In3GaAl2As6 (Cm), +1.2% biaxial strain in the (001) plane by PBEsol → mean electron mass 0.03 electron masses
C22H18N4O6S2 (P21/c), +0.5% uniaxial strain along [100] by r2SCAN+D3(BJ)-ATM → volume 9.9 Å³ per atom [measured: unstrained C22H18N4O6S2 (P21/c): volume 9.99 Å³/atom (123 K, diffraction)]
ordered In1.25Al0.75NSb (R3m) by PBEsol → energy of formation -0.02 eV per atom
TiAgAl3 (P3m1) by LDA → reflectance at 589 nm 42.87 %, refractive index at 589 nm 2.955, extinction coefficient at 589 nm 2.247, refractive index at 193 nm 0.811, extinction coefficient at 193 nm 2.259
Ti5MoCo4 (P4/mmm), +1.5% biaxial strain in the (001) plane by PBEsol → calculated band gap 0.00 eV
LiCoC4O4 (P-43m), at 8 GPa by DD-RSH-CAM → calculated smallest direct gap 7.486 eV
Mg3Y3RhAgCu (P-6) by PBEsol (remark: doubtful) → density of states within about 0.2 eV of the Fermi level 0.820 states/eV per atom
Rh4Pt6NiRu (P-1) by PBEsol → volume 14.0 Å³ per atom